Computed values

1. cubic CaF₂: HSE06 hybrid DFT lattice parameter a 5.464 angstrom [experiment: a = 5.46 Å (cubic)]
2. MnGeAs₂ [I4̄2d]: r²SCANh lattice parameter a 5.845 angstrom, lattice parameter c 11.055 angstrom
3. beta-MnS: PBE0 highest Γ phonon frequency (with NAC) 346 cm-1, longitudinal optical phonon frequency at the Γ point 346 cm-1
4. cubic ZrO₂: PBE0 ΔE_f -3.56 eV atom⁻¹ [experiment: ZrO2 (monoclinic, P21/c): formation enthalpy = -1094.3 kJ/mol (298 K)]
5. barium manganese fluoride BaMnF₄ [Cmc2₁]: HSE06 hybrid DFT lattice parameter a 4.227 angstrom, length of lattice vector b 15.313 angstrom, lattice parameter c 6.010 angstrom [experiment: a = 4.237, b = 15.17, c = 6.021 Å (296 K, diffraction, on the paper's own axes)]
6. chromium chloride CrCl₂ [Pnnm]: r²SCAN+D3 (remark: D3 may have made this false) mean atomic volume 22.1 Å3/atom [experiment: volume = 22.88 Å³/atom (diffraction)]
7. alpha-TeO₂, using the r²SCAN-relaxed structure: B3LYP calculated band-gap energy 4.59 eV [experiment: optical gap = 3.69 eV (from a Tauc plot for an indirect gap, at room temperature, by diffuse reflectance, on a powder)]
8. cubic ZrBaO₃: revPBE elastic constant C33 273 GPa, elastic constant C44 82.0 GPa, elastic constant C66 82.0 GPa
9. spinel Ga₂ZnO₄ [Fd3̄m]: LAK lattice parameter a 8.415 angstrom [experiment: a = 8.34 Å (H1_1 (spinel type), diffraction)]
10. PbBrF [P4/nmm]: r2SCAN meta-GGA ΔE_f -1.86 eV atom⁻¹
11. Al₂ZnO₄ spinel [Fd3̄m], using the r²SCAN-relaxed structure: DD-RSH-CAM with spin-orbit coupling calculated smallest direct gap 7.92 eV
12. B2 OsTi [Pm3̄m]: RPBE lattice parameter a 3.111 angstrom [experiment: a = 3.081 Å (B2)]
13. perovskite MgNaF₃ [Pnma]: PBE0 calculated band-gap energy 10.02 eV
14. α-USi₂: r²SCAN+rVV10 mean atomic volume 18.5 Å3/atom [experiment: volume = 18.14 Å³/atom (diffraction)]
15. AlB2-type VB2 [P6/mmm]: HSE06 hybrid DFT ΔE_f -0.80 eV atom⁻¹ [experiment: formation enthalpy = -203.9 kJ/mol (hexagonal)]
16. Tl3CuNb2Se12 [P21/c]: RPBE (remark: it relaxed far from the starting structure) lattice parameter a 10.659 angstrom, length of lattice vector b 16.378 angstrom, lattice parameter c 19.461 angstrom, beta 123.41 deg
17. Co2TiSi [Fm-3m]: RPBE ΔE_f -0.63 eV atom⁻¹ [experiment: formation enthalpy = -245.6 kJ/mol, or -0.6364 eV/atom (powder, 298 K, high-temperature direct synthesis calorimetry)]
18. rock-salt KBr [Fm-3m]: r²SCAN+D4 ΔE_f -1.98 eV atom⁻¹ [experiment: formation enthalpy = -392.1 kJ/mol (298 K, thermochemical tables)]
19. FeSi-type RuGe: DFT (PBEsol) mean atomic volume 14.1 Å3/atom
20. zircon VGdO₄: BLYP polycrystalline shear modulus G 44.5 GPa, isotropic Young's modulus 118 GPa, Poisson coefficient ν in the isotropic approximation 0.326, elastic constant C11 199 GPa, elastic constant C12 36.9 GPa, elastic constant C13 75.0 GPa
21. haydeeite (Cu₃MgO₆H₆Cl₂): PBE+D3 (remark: in its own antiferromagnetic order) net magnetization 0.00 Bohr magnetons per atom
22. sulvanite Cu3VS4 [P-43m]: PBE+D3 (remark: the highest of several) longitudinal optical phonon frequency at the Γ point 447 cm-1
23. paraelectric SbSI [Pnma]: revPBE+D3 polycrystalline shear modulus G 17.0 GPa, isotropic Young's modulus 42.0 GPa, Poisson coefficient ν in the isotropic approximation 0.237, elastic constant C11 45.4 GPa, elastic constant C12 14.3 GPa, elastic constant C13 9.5 GPa
24. thallium mercury sulfide Tl₂Hg₃S₄ [C2/c], after r2SCAN+rVV10 structural relaxation: r²SCANh calculated band-gap energy 2.34 eV [experiment: optical gap = 2.05 eV (at an unstated temperature)]
25. B2 YMg [Pm-3m]: revPBE elastic constant C33 52.1 GPa, elastic constant C44 37.6 GPa, elastic constant C66 37.6 GPa [experiment: C44 = 39 GPa]
26. chalcopyrite ZnSiP₂ [I4̄2d]: HSE06 hybrid DFT calculated band-gap energy 2.00 eV [experiment: band gap = 2.17 eV (chalcopyrite)]
27. Al₂Mg₃Si₃O₁₂ garnet: r²SCAN0 lattice parameter a 11.379 angstrom [experiment: a = 11.459 Å (pyrope, synthetic end member)]
28. LaAgSb2 [P4/nmm]: vdW-DF-cx lattice parameter a 4.393 angstrom, lattice parameter c 10.660 angstrom [experiment: a = 4.391, c = 10.848 Å (tetragonal ZrCuSi2-type, powder XRD)]
29. defect chalcopyrite In₂ZnTe₄: HSE06+D3 calculated smallest direct gap 1.83 eV [experiment: smallest direct gap = 1.87 eV (reflectivity)]
30. Tl2SeO4 [Pnma]: SCAN mean atomic volume 18.6 Å3/atom [experiment: volume = 18.91 Å³/atom (diffraction)]
31. antifluorite K2O [Fm-3m]: vdW-DF2 ΔE_f -1.36 eV atom⁻¹ [experiment: formation enthalpy = -361.5 kJ/mol, or -1.249 eV/atom (298 K)]
32. 1T-TiSe2 [P-3m1]: OFR2 mean atomic volume 21.8 Å3/atom [experiment: volume = 21.60 Å³/atom (diffraction)]